formula, space group, system, measured, method, average volume per atom [A^3/atom]
rhombohedral BiSb, #160, +1.5% uniaxial strain along [0001], -, GGA-PBEsol, 34
alpha-MgCl2, R-3m, at 2 GPa, MgCl2 (R-3m) at ambient pressure: volume 21.88 Å³/atom (diffraction), DFT-LDA, 20